According to vdW-DF3-opt2, cubic Laves phase Mo₂Zr has a formation energy from the elements of -0.1 eV per atom. When Mo2Zr (Fd-3m) is measured, the formation enthalpy is -17.4 kJ/mol, or -0.06011 eV/atom (powder, high-temperature direct synthesis calorimetry). At the AM05 level, ErCl3 (space group C2/m) (remark: it relaxed far from the starting structure) shows a mean atomic volume of 49 Å³ per atom. At the GGA-PBE level, ilmenite-type TiNiO₃ shows a formation energy from the elements of -2.1 eV per atom. Experimentally, it has a formation enthalpy of -1202.4 kJ/mol (298 K). At the B3LYP level, Fe₁₂BaO₁₉ (space group P6₃/mmc) shows a net spin moment of 0.6 μB per atom. In experiments on Fe12BaO19 (P63/mmc), the saturation moment per atom is 0.625 μB (M-type hexagonal ferrite (magnetoplumbite), 0 K). According to r²SCAN+U with independent particles and HSE06's gap, bunsenite (NiO) (geometry: r2SCAN+U) has a clamped-ion dielectric permittivity ε(∞) of 4.78. When it is measured, the electronic permittivity is 5.7 (experimental column of Table I). According to LAK, BiPbO₂Cl (space group Cmcm) has a mean atomic volume of 21 Å³ per atom. In the lab, it shows a volume of 19.49 Å³/atom (diffraction). According to vdW-DF2, MgCa₂Si₂O₇ (space group P4̄2₁m) has a cell length a of 7.949 Å and a length of lattice vector c of 5.083 Å. In experiments on it, a = 7.837, c = 5.011 Å (akermanite, powder, XRD Rietveld refinement). According to SCAN, dolomite (CaMgC₂O₆) has a bulk modulus of 102 GPa. When it is measured, the bulk modulus is 94.9 GPa (dolomite, single crystal, 298 K, adiabatic).